[rev-vdW-DF2] copper metasilicate (P21/m), Hf substitutional on Cu, 1/6 substitution (remark: not the ground state): calculated largest eigenvalue gap in the neighborhood of the Fermi level = 0.922 eV, calculated HOMO-LUMO gap = 0.000 eV [measured: undoped CuSiO3 (dehydrated dioptase, R-3): band gap 3.52 eV (powder, 300 K, UV-VIS reflectance)]
[r2SCAN+D3(BJ)] AlB4P3As2 (R3m), O substituting for P (site 1 of 3), 1 in 12: calculated largest eigenvalue gap in the neighborhood of the Fermi level = 0.627 eV, calculated HOMO-LUMO gap = 0.000 eV
[r²SCAN] Ge5S2Se2Te (Cm), neutral Ge vacancy (site 5 of 5), 30-atom supercell, referenced to the pure elements (remark: doubtful: it includes the strain energy of another functional's geometry): energy of formation = -0.1 eV
[HSE06+D3(BJ)] Ti2SiAsTe2 (P-4m2), sheet, 3 layers: density of states N(E) averaged over approximately EF ± 0.2 eV = 0.269 states/eV per atom
[PBEsol] silver aluminum sulfide (Pna21), Cl substitutional on S (site 2 of 2), 1/16 substitution: substitution energy = 1.7 eV
[HSE06] InTlK2O4 (P2/m), neutral Tl vacancy, 32-atom supercell, referenced to the pure elements (remark: doubtful: it includes the strain energy of another functional's geometry): energy of formation = 7.0 eV
[TM] ditantalum silicide (I4/mcm): density of states N(E) averaged over approximately EF ± 0.2 eV = 0.531 states/eV per atom
[HSE06] In2Cs2As2O (C2/m), (110) face, t_film = 12.1 Å: calculated electronic band gap = 1.6 eV
[HSE06] SnBa2Sb2 (C2/m): calculated electronic band gap = 0.0 eV
[PBEsol] Y8Si3Ge5O28 (P1): modulus of rigidity (Hill average) = 59.78 GPa, Hill Young's modulus EH = 157.9 GPa, frequency of the highest optical mode at Γ in the computed cell = 956.0 1/cm, excess enthalpy over a mechanical mixture of P43212 Y2Ge2O7 and P43212 Y2Si2O7 = 2.040 meV per atom, isotropic Poisson ratio (VRH) = 0.320, polycrystalline longitudinal elastic wave velocity vl = 6.869 km/s
[vdW-DF2] Ti6In2N (Fm-3m), (111) surface, 19.1 Å film (remark: doubtful: it includes the strain energy of another functional's geometry): surface formation energy = 1.4 J/m2
[PBEsol+SOC] 2H-tin disulfide (P-3m1), vanadium substitutional on Sn, 1/9 substitution: largest atomic spin magnetic moment = 1.004 Bohr magnetons, largest orbital moment magnitude on any atom = 0.072 Bohr magnetons
[r²SCAN] SrBaF2, slab model of the (11-20) surface, roughly 9 angstroms thick, using the ordered phase's crystallographic axes, outermost barium atoms replaced by calcium: work function Φ = 2.4 eV
[HSE06] indium phosphide, slab model of the (110) surface, approximately 10 Å thick, with As on the outermost P sites: calculated Eg^dir = 1.723 eV
[LDA] titanium monosilicide (Cmcm), (010) face, t_film = 18.6 Å: density of states N(E) averaged over approximately EF ± 0.2 eV = 0.727 states/eV per atom
[MACE-MPA-0 (machine-learned potential)] Sr2ScSbO6 (I4/m), neutral Sr vacancy, 30-atom cell, from the pure elements: energy of formation = 8.2 eV
[PBEsol] Ca3SrSe4 (Pm-3m): mean atomic volume = 27 Å^3/atom
[PBEsol] Al2Ti (Pmmn): mean atomic volume = 16 Å^3/atom [measured: Al2Ti (Cmmm): volume 16.09 Å³/atom (diffraction)]
[r²SCAN] Ba2ZnIn (Fm-3m), (110) surface, 14.5 Å film: work function Φ = 2.6 eV
[rev-vdW-DF2] Sn2CuPdLa (P4/nmm): density of states N(E) averaged over approximately EF ± 0.2 eV = 0.420 states/eV per atom
[PET-OMat-S (machine-learned potential)] Ni4Cu5 (I4/mmm): modulus of rigidity (Hill average) = 69.65 GPa, Hill Young's modulus EH = 184.0 GPa, elastic constant C11 = 290.1 GPa, elastic constant C12 = 80.41 GPa, elastic constant C13 = 144.0 GPa, elastic constant C33 = 224.4 GPa
[HSE06] CdPb2Te3 (Immm), (001) face, t_film = 13.2 Å: E_vac − E_VBM = 4.8 eV
[r²SCAN] CaPdBi (Pnma): unit-cell edge length a = 7.506 Å, lattice parameter b = 4.749 Å, c-axis lattice parameter = 8.147 Å, crystal density = 8.131 g/cm^3, mean distance to the closest neighbouring atom = 2.926 Å, separation of the closest pair of atoms = 2.762 Å
[r2SCAN+SOC] Al3Pt2 (P-3m1), Sc substitutional on Pt, 1/18 substitution: density of states N(E) averaged over approximately EF ± 0.4 eV = 0.212 states/eV per atom
[r²SCAN] strontium hexafluorogermanate (R-3m), (11-20) face, t_film = 7.1 Å: surface formation energy = 0.3 J/m2
[PBEsol] rock salt cerium antimonide, Pb substitutional on Sb, 1/16 substitution (remark: doubtful): cell spin magnetic moment = 11.81 Bohr magnetons
[HSE06] Zn2HgCd2S5 (Cm), (010) face, t_film = 6.0 Å: surface formation energy = 0.4 J/m2
[PBEsol] Sn2PdLa (Cmcm), (100) face, t_film = 9.0 Å: work function Φ = 3.7 eV
[PBEsol] CaSrSi (F-43m) (remark: without LO-TO splitting): highest Γ-point phonon frequency = 200 1/cm
[rVV10] CoAsO4 (C2/m), 2D sheet, number of layers: 2: E_vac − E_CBM = 6.2 eV
[r²SCAN] Ga4PAs2Sb (I-4): mean atomic volume = 23 Å^3/atom
[HSE06] BiRh2La5 (Fmmm), Sb substitutional on Bi, 1/4 substitution: calculated HOMO-LUMO gap = 0.000 eV